First-principles data

At the r2SCAN+rVV10+SOC level, β-indium monoselenide [P63/mmc] shows a direction-averaged hole mass m_h (harmonic mean) of 0.215 mₑ, a Voigt–Reuss–Hill shear modulus of 15.03 GPa, a polycrystalline Young's modulus (Hill) of 38.19 GPa, a stiffness matrix element C11 of 69.96 GPa and a stiffness matrix element C12 of 23.68 GPa. When InSe (gamma-rhombohedral, R3m) is measured, the hole mass is 0.17 m_e (along c, quoted measured value from earlier work).